Computed values

With PET-OMAD-S (machine-learned potential), we obtain for niobium phosphide (NbP) [P-6m2, #187] a bulk modulus B_0 of 176 GPa. As measured, NbP (I41md) has a bulk modulus of 207 GPa (synchrotron XRD in a diamond anvil cell).
With SevenNet-0+D3(BJ) (machine-learned potential), we obtain for ScYAl2N4 [P2/m, #10] (-3% (010) biaxial strain) an E(ε) − E(0) of 23.26 meV per atom and an average in-plane normal stress (+ tensile, − compressive) of -11.97 GPa.